Simulation summary

1. Fe3Ir4Be (space group P-3m1): r2SCAN (remark: the magnetic order is undecided) net spin moment 0.0 μ_B/atom
2. Na$_3$AlS$_3$ (space group C2): HSE06 theoretical minimum direct band gap 4.07 eV
3. Al8C3N4 (space group R-3m): PBE shear elastic modulus 104 GPa, E-modulus 259 GPa
4. AgCoSeCl (space group I2$_1$2$_1$2$_1$): r2SCANh theoretical minimum direct band gap 2.60 eV, ρ$_{calc}$ 4.72 g/cc
5. CaF$_2$ (space group P4$_2$/mnm): r2SCAN V/N 16 Å^3/atom; vs observed: CaF2 (Fm-3m): volume = 13.59 Å³/atom (298 K, diffraction)
6. ScFe$_2$Co (space group R-3m): PBE formation energy -0.2 eV/atom
7. SrMn(AsO4)2 (space group P-3), element: Li: r2SCAN+U mean binding energy of lithium atoms occupying interstitial voids 3.74 eV/atom, V$_{avg}$ for Li intercalation 3.74 V, relative volume change on filling with lithium 10.9 %, moles of Li atoms taken up per mole of host formula units 2, energy of the Li-filled structure relative to competing phases 12 meV atom⁻¹
8. Li$_5$(CN$_2$)N (space group P3m1), spin polarisation off: r2SCAN formation energy -0.6 eV/atom